Computed values

Crystal & Symmetry & Case & Functional & Result & experiment \\
\hline
Cs8Ta7SbF48 & R-3 & - & DFT-r2SCAN & static dielectric constant ε$_0$ 5.6 & - \\
Sn2OF2 & Amm2 & - & r2SCAN+rVV10 & volume 17.7 Å³ per atom & Sn2OF2 (C2/m): volume 18.87 Å³/atom (diffraction) \\
monoclinic Sc$_7$Na$_3$S$_{12}$ & C2/m & temperature: 300, bands: hse06, carriers: holes, doping: 19 & strained cells' stresses (r2SCAN) & longitudinal modulus C$_L$ as entered in AMSET 113 GPa & - \\
Hf2Pd3AgIn2 & P-4m2 & - & DFT-r2SCAN & magnetic moment 0.00 μ_B/atom & - \\
Mg4NiGeH4 & P-42m & - & r2SCAN+rVV10 & formation enthalpy -0.27 eV atom⁻¹ & - \\
monoclinic ScHgCsSe$_3$ & P2$_1$/m & - & DFT-HSE06 & calculated band gap E$_g$ 1.96 eV & - \\
rhombohedral barium aluminosilicate (BaAl$_2$Si$_2$O$_8$) & R$\bar{3}$ & - & DFT-r2SCAN & volume 12.1 Å³ per atom & BaAl2Si2O8 (P21/c): volume 14.35 Å³/atom (diffraction) \\
tetragonal GaIn$_2$Li & P4/mmm & - & DFT-r2SCAN & mass density 6.16 g/cc; cohesion energy 2.46 eV atom⁻¹; D(E$_F$) 0.343 per eV per atom & - \\
tetragonal SbCOI$_3$ & P4mm & - & r2SCAN+D4 & volume 37.6 Å³ per atom & - \\
tetragonal Na$_5$As$_2$H & I4$_1$md & - & r2SCAN with independent particles and r2SCAN's gap & electronic contribution to the relative permittivity at the independent-particle level 6.58; variation of the optical absorption onset with polarisation 0.37 eV & - \\
cubic barium tin oxide & Pm$\bar{3}$m & - & DFT-r2SCAN & G-modulus 103 GPa; Young's modulus 253 GPa & shear modulus 99.9 GPa (polycrystal, 95% dense, ultrasonic pulse-echo), Young's modulus 244 GPa (ceramic, 298 K, 95% dense) \\
monoclinic Sn$_2$HgBr$_6$ & C2/m & - & r2SCAN+rVV10 & volume 29.6 Å³ per atom & - \\
monoclinic titanium diphosphide (TiP$_2$) & C2/m & - & DFT-PBEsol & calculated band gap E$_g$ 0.00 eV & - \\
trigonal Cd$_2$MgP$_2$ & P$\bar{3}$m1 & - & DFT-HSE06 & calculated direct band gap 1.24 eV & - \\
tetragonal Pb$_2$RbCl$_5$ & I4/mcm & - & r2SCAN+rVV10 & magnetic moment 0.00 μ_B/atom & - \\
orthorhombic Sn$_3$Pt$_2$NiMg$_3$ & Imm2 & - & DFT-r2SCAN & magnetic moment 0.00 μ_B/atom & - \\
thorite (thorium orthosilicate) & - & - & DFT-r2SCAN & volume 13.5 Å³ per atom & volume 13.45 Å³/atom (diffraction) \\
monoclinic metaboric acid (HBO$_2$) & P2$_1$ & gap: G0W0 & the Bethe-Salpeter equation (on r2SCAN's bands, from G0W0's gap) & calculated first bright exciton energy (based on the G0W0 gap) 9.95 eV & - \\
tetragonal ZrSr$_2$GeO$_6$ & I4/m & - & DFT-r2SCAN & static dielectric constant ε$_0$ 24.8 & - \\
monoclinic TiCoCsO$_4$ & P2$_1$/m & - & DFT-HSE06 & calculated band gap E$_g$ 3.77 eV & - \\
CsGaS2-mC16 & C2/c & - & G0W0 from r2SCAN, before the exciton & calculated fundamental gap from G0W0 without electron–hole interaction 5.21 eV & - \\
SrIn8 & I4/mmm & - & r2SCAN, from the optical spectrum & Drude plasma frequency 5.46 eV & - \\
orthorhombic Al$_2$O$_2$Te & Cmc2$_1$ & - & DFT-r2SCAN & mass density 4.14 g/cc; decomposition energy ΔE$_d$ (compound minus competing phases) 177 meV atom⁻¹; cohesion energy 5.24 eV atom⁻¹ & - \\
hexagonal PdSr$_2$SiC$_6$ & P$\bar{6}$m2 & wavelength: 800, thickness: 10 & DFT-PBEsol & CIE 1976 a,b chroma 24; solar absorptance of a flat surface 43 %; visible light transmittance of a film 10 nm thick 64 %; hyperbolic window width ΔE 0.51 eV; reflectance difference between polarizations at 800 nm 47 points & - \\
cubic Al$_2$PdRu & Fm$\bar{3}$m & - & r2SCAN, from the optical spectrum & Drude plasma frequency 4.90 eV & - \\
orthorhombic WNbTlO$_6$ & Ima2 & - & DFT-r2SCAN & magnetic moment 0.00 μ_B/atom & - \\
orthorhombic Sn$_2$K$_2$O$_3$ & Pmmn & - & DFT-HSE06 & calculated band gap E$_g$ 1.85 eV & - \\
trigonal AuSbTe$_2$ & P3m1 & - & DFT-HSE06 & calculated direct band gap 0.55 eV; mass density 7.73 g/cc & - \\
NaAlSi2C3 & P63/mmc & - & r2SCAN+rVV10 with independent particles and HSE06's gap & electronic contribution to the relative permittivity at the independent-particle level 6.20; Abbe number V$_d$ 19.8; variation of the optical absorption onset with polarisation 0.64 eV; maximum theoretical power conversion efficiency (PCE) of a solar absorber layer 500 nm thick 0.5 %; abs. coeff. (589 nm) 0.00 per μm & - \\
monoclinic PtPdCsSe$_3$ & C2/m & gap: own, wavelength: 589, thickness: 500 & r2SCAN+rVV10 & calculated energy of the absorption threshold above the fundamental gap 0.09 eV; calculated Kane energy E$_P$ of the lowest direct interband transition 0.40 eV; variation of the optical absorption onset with polarisation 0.17 eV; abs. coeff. (589 nm) 34.74 per μm; maximum theoretical power conversion efficiency (PCE) of a solar absorber layer 500 nm thick 30.6 %; index of refraction n for 589 nm light 3.13 & - \\
Li4PCl & I41/a & - & r2SCAN+rVV10 & mass density 1.49 g/cc; cohesion energy 3.06 eV atom⁻¹ & - \\
cubic ordered Hf$_{0.5}$Ti$_{0.5}$Re & Fm$\bar{3}$m & - & DFT-PBE & magnetic moment 0.00 μ_B/atom & - \\